Simulation summary

vdW-DF-cx run on Li2Ba7Sn2P12O40 (P-1) finished: atomic volume = 13.9 A^3/atom
DFT (r2SCAN) run on C10H7I2NO3S (P-1) finished: theoretical bandgap energy = 2.65 eV
r2SCAN+SOC run on AlN2Nb3 (P63/mmc), ε_biax = -1% in the (0001) plane finished: density of states within about 0.4 eV of the Fermi energy = 0.603 states/eV per atom, elastic strain energy = 2.955 meV per atom, average in-plane stress (tensile positive) = -3.069 GPa
hybrid DFT (HSE06) run on CaAg6Pb2 (P4/mmm) finished: bulk modulus K = 53 GPa
DFT (r2SCAN) run on AlMoN2 (P-3m1) finished: density of states within about 0.2 eV of the Fermi energy = 0.278 states/eV per atom, Fermi-surface average of vF = 6.390 10⁵ m/s
DFT (r2SCAN) run on NiAs-type AlAs finished: a = 3.752 Å, c = 5.929 Å, volumetric mass density = 4.683 g/cm3, mean nearest-neighbour distance = 2.625 Å [experimental value: AlAs (zincblende, F-43m): density 3.76 g/cm³]
DFT (r2SCAN) run on TaVW2 (Fm-3m) finished: c44 = 41.26 GPa, ν_VRH = 0.401, longitudinal sound velocity vl (polycrystalline) = 4.542 km s⁻¹, transverse wave speed cT in a polycrystalline solid = 1.844 km s⁻¹, Debye temperature ΘD from the average sound velocity = 248.2 K
BLYP+D3 run on BiGaGeSe (P3m1) (remark: doubtful: it relaxed to a cell whose proportions differ from the given one's by over 8%; without LO-TO splitting) finished: ω_max(Γ) = 263 1/cm
PET-OMat-S (machine-learned potential) run on Au3GaTe4 (I-42m) finished: bulk modulus K = 49 GPa
hybrid DFT (HSE06) run on LaSH (P-6m2), at 9 GPa finished: theoretical direct band gap = 3.266 eV, directional harmonic mean hole mass ⟨1/mh*⟩⁻¹ = 0.363 m₀
PET-OMat-S+D3(BJ) (machine-learned potential) run on laitakarite (Bi4Se3), uniaxial [0001] strain of +2.4% finished: elastic strain energy = 1.456 meV per atom, uniaxial tensile stress (negative in compression) = 0.696 GPa
DFT (r2SCAN) run on CdLi2MgSb2 (P-4m2) finished: c13 = 26.34 GPa, c33 = 70.60 GPa, c44 = 31.47 GPa, ν_VRH = 0.227, longitudinal sound velocity vl (polycrystalline) = 4.191 km s⁻¹, transverse wave speed cT in a polycrystalline solid = 2.489 km s⁻¹
rVV10 run on IrSeBr (Pmmn) (remark: without LO-TO splitting) finished: ω_max(Γ) = 240 1/cm
DFT (LDA) run on Ru2V3 (P4/mmm) finished: theoretical bandgap energy = 0.00 eV
DFT (r2SCAN) run on Co4CuMnSn2 (P4/mmm), ε_biax = +0.75% in the (001) plane (remark: doubtful: it relaxed to a cell whose proportions differ from the given one's by over 8%) finished: magnetic moment per atom = 0.98 μB/atom
MACE-MPA-0 (machine-learned potential) run on BiNaO6Ta2 (Fm-3m) finished: bulk modulus K = 192 GPa
MACE-MPA-0 (machine-learned potential) run on AuGa3O6 (P-1) finished: formation enthalpy = -1.50 eV per atom
AK13 run on CdO4Sn2Zn (Imm2) finished: directional harmonic mean hole mass ⟨1/mh*⟩⁻¹ = 1.150 m₀
PET-OMat-S+D3(BJ) (machine-learned potential) run on AgInSe2 (P-421m) finished: c44 = 11.37 GPa, ν_VRH = 0.365, longitudinal sound velocity vl (polycrystalline) = 3.264 km s⁻¹, transverse wave speed cT in a polycrystalline solid = 1.503 km s⁻¹, Debye temperature ΘD from the average sound velocity = 176.8 K [experimental value: AgInSe2 (I-42d): transverse speed of sound 1.51 km/s (by ultrasonic resonance interference, on a polycrystal); AgInSe2 (chalcopyrite, I-42d): Debye temperature 138 K (single crystal); AgInSe2 (tetragonal chalcopyrite, I-42d): longitudinal speed of sound 3.296 km/s (ceramic, ultrasonic resonance interference)]
hybrid DFT (HSE06) run on Mn3AsCl2Br (Pm), -1.5% biaxial strain in the (010) plane finished: magnetic moment per atom = 2.14 μB/atom
DFT (r2SCAN) run on Al4AsN2Sb (Pmm2), ε_biax = -2% in the (100) plane (remark: doubtful: the k-mesh, or the interpolation on it, may be too coarse) finished: elastic strain energy = 6.998 meV per atom, average in-plane stress (tensile positive) = -2.168 GPa
DFT (PBEsol) run on ordered GeSe0.75Te0.25, freestanding sheet finished: ionization potential (IP) = 4.23 eV
DFT (PBEsol) run on monoclinic CaGe2O5, ε_biax = +2.4% in the (100) plane finished: atomic volume = 11.9 A^3/atom [experimental value: unstrained CaGe2O5 (P1): volume 11.28 Å³/atom (diffraction)]
TM run on AlCr2InSe6 (Cm), alternating spin-up and spin-down (001) planes finished: magnetic moment per atom = 0.00 μB/atom